Relaxed structures from a DFT study of Cu on W's site in WSe2 (P63/mmc)

They can include metastable forms and reference structures, such as a clean host or a free molecule. Learned potentials proposed many of the starting structures, and made any amorphous part.

A periodic cell (CuSe36W17, charge -3), relaxed in HSE06:
54
Lattice="9.9001 0 0 4.95 8.5737 0 0 0 13.1509" pbc="T T T"
Se 4.949 0.926 1.501
Se 1.741 0.922 1.612
Se 8.148 0.922 1.601
Se 4.962 6.629 1.617
Se 8.277 6.697 1.609
Se 11.526 6.686 1.61
Se 3.252 3.806 1.691
Se 6.666 3.817 1.695
Se 9.896 3.809 1.772
Cu 9.883 1.403 3.157
W 3.456 1.833 3.28
W 6.43 1.838 3.274
W 4.949 4.754 3.29
W 8.294 4.907 3.331
W 11.534 4.878 3.331
W 13.182 7.55 3.26
W 6.623 7.561 3.265
W 9.892 7.692 3.29
Se 1.654 0.99 4.847
Se 8.24 0.997 4.83
Se 3.275 3.796 4.914
Se 6.645 3.801 4.902
Se 4.958 6.659 4.928
Se 9.898 3.955 5.011
Se 8.246 6.762 4.981
Se 11.56 6.754 4.977
Se 4.954 0.935 5.062
Se 3.297 1.914 8.204
Se 6.604 1.913 8.205
Se 9.9 1.917 8.204
Se 4.95 4.771 8.204
Se 8.25 4.772 8.199
Se 11.549 4.771 8.198
Se 6.595 7.631 8.205
Se 9.9 7.63 8.209
Se 13.202 7.634 8.203
W 1.654 0.966 9.861
W 4.954 0.969 9.862
W 8.256 0.966 9.863
W 3.302 3.823 9.861
W 6.605 3.824 9.861
W 9.904 3.829 9.859
W 4.952 6.68 9.863
W 8.25 6.678 9.86
W 11.559 6.678 9.859
Se 3.297 1.914 11.519
Se 6.603 1.913 11.519
Se 9.901 1.918 11.519
Se 4.951 4.77 11.519
Se 8.252 4.771 11.52
Se 11.548 4.771 11.52
Se 6.599 7.631 11.518
Se 9.902 7.627 11.512
Se 13.199 7.631 11.519

A periodic cell (CuSe36W17, charge -1), relaxed in HSE06 with forces of up to 0.17 eV/Å left:
54
Lattice="9.9001 0 0 4.95 8.5737 0 0 0 13.1509" pbc="T T T"
Se 1.793 0.855 1.559
Se 4.945 0.923 1.587
Se 8.121 0.898 1.554
Se 8.309 6.622 1.608
Se 11.502 6.64 1.613
Se 4.955 6.679 1.632
Se 3.251 3.825 1.691
Se 6.625 3.841 1.682
Se 9.899 3.724 1.841
Cu 9.918 1.439 3.08
W 3.388 1.878 3.277
W 6.507 1.899 3.266
W 4.938 4.785 3.298
W 6.684 7.559 3.251
W 9.898 7.619 3.303
W 13.13 7.583 3.25
W 8.234 4.853 3.374
W 11.524 4.857 3.365
Se 1.653 0.968 4.842
Se 8.291 1.027 4.793
Se 3.288 3.802 4.934
Se 6.585 3.811 4.948
Se 4.955 6.726 4.901
Se 4.958 0.942 4.98
Se 8.253 6.736 5.008
Se 11.557 6.743 4.998
Se 9.891 3.983 5.074
Se 3.296 1.913 8.215
Se 6.602 1.913 8.216
Se 9.899 1.913 8.215
Se 4.948 4.774 8.213
Se 8.248 4.771 8.211
Se 11.549 4.771 8.21
Se 6.597 7.633 8.216
Se 9.9 7.631 8.218
Se 13.2 7.634 8.215
W 1.653 0.966 9.87
W 4.954 0.968 9.867
W 8.255 0.966 9.871
W 3.302 3.824 9.866
W 6.604 3.825 9.866
W 9.904 3.824 9.863
W 4.953 6.681 9.867
W 8.252 6.678 9.866
W 11.557 6.678 9.865
Se 3.3 1.916 11.519
Se 6.599 1.915 11.519
Se 9.9 1.917 11.523
Se 4.948 4.771 11.518
Se 8.252 4.768 11.519
Se 11.547 4.769 11.52
Se 6.6 7.627 11.519
Se 9.901 7.627 11.515
Se 13.199 7.627 11.52

A periodic cell (CuSe36W17, charge -3), relaxed in DD-RSH-CAM:
54
Lattice="9.9001 0 0 4.95 8.5737 0 0 0 13.1509" pbc="T T T"
Se 1.738 0.912 1.632
Se 4.976 0.937 1.581
Se 8.195 0.937 1.634
Se 6.586 3.848 1.631
Se 8.3 6.65 1.602
Se 11.522 6.684 1.552
Se 3.255 3.814 1.674
Se 9.896 3.821 1.697
Se 4.957 6.709 1.662
Cu 9.92 1.571 3.244
W 3.409 1.867 3.285
W 6.511 1.943 3.276
W 4.935 4.783 3.287
W 8.208 4.809 3.299
W 11.521 4.906 3.299
W 6.72 7.568 3.281
W 9.931 7.609 3.287
W 13.082 7.556 3.277
Se 1.719 0.93 4.916
Se 8.238 0.969 4.873
Se 3.261 3.812 4.905
Se 6.579 3.838 4.942
Se 9.894 3.866 4.944
Se 4.954 6.715 4.904
Se 4.984 0.939 4.985
Se 8.291 6.668 4.976
Se 11.534 6.705 5.024
Se 3.299 1.912 8.2
Se 6.602 1.91 8.201
Se 9.9 1.914 8.199
Se 4.948 4.771 8.199
Se 8.249 4.766 8.195
Se 11.545 4.767 8.193
Se 6.598 7.626 8.201
Se 9.9 7.629 8.206
Se 13.2 7.631 8.199
W 1.655 0.962 9.859
W 4.955 0.967 9.862
W 8.255 0.964 9.861
W 3.299 3.823 9.86
W 6.603 3.82 9.859
W 9.902 3.825 9.86
W 4.952 6.678 9.86
W 8.251 6.673 9.859
W 11.557 6.673 9.859
Se 3.297 1.912 11.52
Se 6.604 1.911 11.523
Se 9.901 1.913 11.519
Se 4.947 4.769 11.52
Se 8.249 4.765 11.523
Se 11.545 4.767 11.524
Se 6.6 7.627 11.519
Se 9.9 7.624 11.515
Se 13.199 7.629 11.52

A periodic cell (CuSe36W17, charge -1), relaxed in DD-RSH-CAM with forces of up to 0.14 eV/Å left:
54
Lattice="9.9001 0 0 4.95 8.5737 0 0 0 13.1509" pbc="T T T"
Se 1.772 0.864 1.566
Se 4.95 0.928 1.592
Se 8.149 0.904 1.566
Se 8.302 6.639 1.597
Se 11.509 6.648 1.611
Se 4.954 6.672 1.63
Se 3.252 3.82 1.684
Se 6.627 3.833 1.675
Se 9.89 3.785 1.786
Cu 9.915 1.5 3.119
W 3.376 1.871 3.274
W 6.518 1.892 3.269
W 4.94 4.778 3.297
W 6.68 7.545 3.262
W 9.896 7.621 3.301
W 13.138 7.574 3.257
W 8.237 4.865 3.357
W 11.524 4.856 3.355
Se 8.278 1.012 4.83
Se 1.658 0.95 4.861
Se 3.285 3.796 4.934
Se 6.594 3.807 4.944
Se 4.954 6.71 4.913
Se 4.955 0.946 4.975
Se 8.259 6.728 5.013
Se 11.555 6.737 4.996
Se 9.891 3.975 5.054
Se 3.296 1.912 8.212
Se 6.601 1.911 8.212
Se 9.899 1.912 8.212
Se 4.948 4.771 8.21
Se 8.249 4.769 8.208
Se 11.548 4.769 8.206
Se 6.597 7.631 8.213
Se 9.9 7.63 8.214
Se 13.2 7.632 8.211
W 1.653 0.965 9.87
W 4.954 0.967 9.867
W 8.255 0.965 9.87
W 3.302 3.823 9.866
W 6.604 3.823 9.866
W 9.904 3.824 9.864
W 4.953 6.68 9.866
W 8.252 6.677 9.865
W 11.557 6.677 9.865
Se 3.3 1.914 11.523
Se 6.598 1.914 11.522
Se 9.899 1.915 11.525
Se 4.948 4.769 11.52
Se 8.251 4.767 11.522
Se 11.547 4.768 11.523
Se 6.599 7.625 11.521
Se 9.901 7.626 11.517
Se 13.199 7.626 11.522

A periodic cell (CuSe36W17, charge +1), relaxed in DD-RSH-CAM:
54
Lattice="9.9001 0 0 4.95 8.5737 0 0 0 13.1509" pbc="T T T"
Se 8.307 6.656 1.532
Se 1.78 0.834 1.573
Se 4.974 0.922 1.565
Se 8.239 0.97 1.649
Se 6.588 3.826 1.634
Se 4.947 6.671 1.616
Se 11.521 6.682 1.574
Se 3.223 3.783 1.664
Se 9.852 3.861 1.721
Cu 9.985 1.565 3.191
W 3.387 1.821 3.262
W 6.516 1.912 3.274
W 4.922 4.763 3.274
W 8.16 4.897 3.304
W 11.502 4.881 3.308
W 6.703 7.487 3.255
W 9.904 7.621 3.28
W 13.153 7.585 3.254
Se 8.287 1.025 4.849
Se 1.72 0.877 4.88
Se 3.241 3.774 4.899
Se 6.572 3.821 4.937
Se 9.852 3.969 4.943
Se 4.947 6.691 4.902
Se 4.968 0.928 4.979
Se 8.285 6.705 5.028
Se 11.553 6.738 4.99
Se 3.296 1.909 8.196
Se 6.599 1.91 8.197
Se 9.9 1.909 8.196
Se 4.945 4.767 8.195
Se 8.246 4.767 8.198
Se 11.546 4.767 8.195
Se 6.596 7.626 8.198
Se 9.899 7.629 8.202
Se 13.2 7.628 8.197
W 3.301 3.82 9.848
W 6.601 3.82 9.849
W 9.903 3.819 9.849
W 4.952 6.676 9.85
W 8.252 6.678 9.85
W 11.556 6.677 9.849
W 1.653 0.962 9.852
W 4.953 0.967 9.85
W 8.256 0.965 9.851
Se 3.298 1.912 11.504
Se 6.599 1.911 11.504
Se 9.9 1.911 11.506
Se 4.944 4.766 11.503
Se 8.247 4.766 11.502
Se 11.547 4.767 11.503
Se 6.597 7.623 11.502
Se 9.901 7.626 11.499
Se 13.198 7.627 11.504
